Simulation summary

According to PBEsol, InLuO₇Si₂ in C2, monoclinic has a total (electronic + ionic) dielectric constant of 9.1.

According to PBEsol, K₂PdO₂ (potassium palladium oxide) in Cmc2₁, orthorhombic has a total (electronic + ionic) dielectric constant of 8.8.

According to r²SCAN+D4, MgCd₂BeS₄ (magnesium cadmium beryllium sulfide) in Pm, monoclinic has a total (electronic + ionic) dielectric constant of 8.4.

At the PBEsol level, MgCdZnSe₃ (magnesium cadmium zinc selenide) in P3m1, trigonal (remark: doubtful) shows a total (electronic + ionic) dielectric constant of 9.7.

According to r2SCAN, BrCl₅LuRb₃ in P1, triclinic has a total (electronic + ionic) dielectric constant of 6.5.

At the r²SCAN+D4 level, ClFH₄Mg₂Rb₂ in I4/mmm, tetragonal shows a total (electronic + ionic) dielectric constant of 12.2.

According to r²SCAN+D3(BJ), ordered LiCl₀.₅Br₀.₅ in P4̄m2, tetragonal has a total (electronic + ionic) dielectric constant of 4.4.

At the PBEsol level, Ca₂Pb₃O₈ (calcium lead oxide) in C2/m, monoclinic (at a pressure of 15 GPa) shows a total (electronic + ionic) dielectric constant of 10.4.

According to PBEsol, rhombohedral Ba₂BiO₆Sb (biaxial ε_∥ = +2%, (0001) plane) has a total (electronic + ionic) dielectric constant of 34.9.

At the PBEsol level, the Sr-Ti-Ir-Ga compound SrTiIrGa in F4̄3m, cubic (remark: doubtful) shows a total (electronic + ionic) dielectric constant of 58.3.

According to PBEsol, CaHfGeO5 in C2/c has a total (electronic + ionic) dielectric constant of 25.4.

According to r2SCAN, silver tantalate (AgTaO₃) in C2/m, monoclinic (biaxial ε_∥ = +0.8%, (010) plane) has a total (electronic + ionic) dielectric constant of 16.0. When unstrained AgTaO3 (R3c) is measured, the static permittivity is 150 (powder, dielectric measurement at 1 MHz).

According to PBEsol, AgAlSnS₄ (silver aluminum tin sulfide) in I4̄, tetragonal (using the AgAlSnSe₄ cell parameters) has a total (electronic + ionic) dielectric constant of 9.6.

According to r2SCAN, Fr₂HfF₆ (francium hafnium fluoride) in P3̄m1, trigonal has a total (electronic + ionic) dielectric constant of 7.6.

At the PBEsol level, B₂BaO₆Pb in R3̄, rhombohedral (biaxial ε_∥ = +2%, (101̄0) plane) shows a total (electronic + ionic) dielectric constant of 13.5.

According to r2SCAN, Ba₃In₂O₆ (barium indium oxide) in I4/mmm, tetragonal (under uniaxial strain of +2% in the [110] direction) has a total (electronic + ionic) dielectric constant of 24.3.